Computed values

1. NiCuAl (Cmcm), (010) surface, 17.6 Å film: DFT (r2SCAN) theoretical band gap 0.00 eV
2. IrAl<sub>3</sub> (100) (Pnma), 10.6 Å slab: hybrid DFT (HSE06) theoretical band gap 0.00 eV
3. YTiNbIr2 (I-4m2): rev-vdW-DF2 theoretical band gap 0.00 eV
4. Ca<sub>2</sub>Cu<sub>3</sub>Zn (P6<sub>3</sub>/mmc): DFT (r2SCAN) theoretical band gap 0.00 eV
5. CaCO<sub>3</sub>-IIIb: HISS theoretical band gap 8.00 eV
6. Y<sub>3</sub>RhAl<sub>3</sub>Sn<sub>2</sub> (10-10) (P-62m), 6.2 Å slab: DFT (r2SCAN) theoretical band gap 0.00 eV
7. ordered Mg<sub>0.5</sub>Hg<sub>0.5</sub>O (001) (C2/c), 10.7 Å slab: HISS theoretical band gap 4.49 eV
8. CdHg<sub>2</sub>SeTe<sub>2</sub> (100) (Imm2), 6.8 Å slab: HISS+SOC theoretical band gap 1.54 eV
9. TaPd<sub>6</sub>Zn (P4/mmm): HISS theoretical band gap 0.00 eV
10. Mg<sub>3</sub>Ni<sub>2</sub>In<sub>2</sub> (R-3m): hybrid DFT (HSE06) theoretical band gap 0.00 eV
11. Gd<sub>2</sub>CuO<sub>4</sub> (100) (I4/mmm), 7.7 Å slab: hybrid DFT (HSE06) theoretical band gap 0.00 eV [experiment: bulk Gd2CuO4 (I4/mmm): band gap = 1.41 eV (powder, diffuse reflectance)]
12. Y<sub>2</sub>AgSe (Cmcm): hybrid DFT (HSE06) theoretical band gap 0.00 eV
13. SrAg<sub>4</sub>Ge<sub>2</sub> (100) (Cmmm), 8.8 Å slab: hybrid DFT (HSE06) theoretical band gap 0.00 eV
14. Au<sub>2</sub>ZnAl<sub>2</sub> (Pmmn): DFT-LDA theoretical band gap 0.00 eV
15. Ti<sub>6</sub>C<sub>3</sub>S<sub>2</sub> (C2/m): PBEsol+DMFT theoretical band gap 0.00 eV
16. PdNi3B2 (Fmm2), (110) surface, 5.6 Å film: hybrid DFT (HSE06) theoretical band gap 0.00 eV